According to GGA-PBEsol, Sn₃PbSi (R3m) has a cell volume per atom of 32.8 A^3/atom.
According to GGA-PBEsol, MgCu₂GeSe₄ (I4̄2m) ([001] axis strained uniaxially by +3%) has a cell volume per atom of 22.4 A^3/atom.
According to HISS, InGa₅BAs₇ (R3m) has a cell volume per atom of 21.9 A^3/atom.
According to AM05, Sc₂Pt₃Al (R3̄m) has a cell volume per atom of 16.6 A^3/atom.
According to HSE, MnIr3 (P4/mmm) (remark: not the ground state) has a cell volume per atom of 14.0 A^3/atom.
At the PET-OMAD-S+D3(BJ) (machine-learned potential) level, Hg2Cd2Se3Te (Pm) (+0.75% biaxial strain in the (100) plane) shows a cell volume per atom of 29.1 A^3/atom.
At the mBEEF level, NbWRu6Si4 (I4/mmm) shows a cell volume per atom of 13.0 A^3/atom.
At the SevenNet-l3i5 (machine-learned potential) level, Ti₄V (I4/m) shows a cell volume per atom of 16.4 A^3/atom.
According to vdW-DF, PtNiAl2 (I-4m2) has a cell volume per atom of 14.1 A^3/atom.
According to HSE, PbGe₃ (I4̄2d) has a cell volume per atom of 26.9 A^3/atom.
At the HSE level, shcherbinaite (vanadia) (remark: doubtful: it relaxed to a cell whose proportions differ from the given one's by over 8%) shows a cell volume per atom of 13.8 A^3/atom. Measurements on V2O5 (Pmmn) find a volume of 12.91 Å³/atom (diffraction).
At the HSE level, Ir5Au (P4/mmm) shows a cell volume per atom of 14.5 A^3/atom.